Simulation summary

Sr$_5$Co$_2$Fe$_2$O$_{11}$ (space group I4/mmm, no. 139) (pH: 13) was studied in a Pourbaix diagram (r²SCAN+U, with tabulated energies of ions and oxides), where its Gibbs free energy relative to the stable Pourbaix phases at 1.23 V and pH 13 equals 0.26 eV/atom, its atomic fraction lost to dissolution or gas evolution at pH 13 and 1.23 V (excluding O and H) equals 56 % and its volume ratio of oxygen-containing solid products to the parent phase at pH 13 and 1.23 V equals 0.4.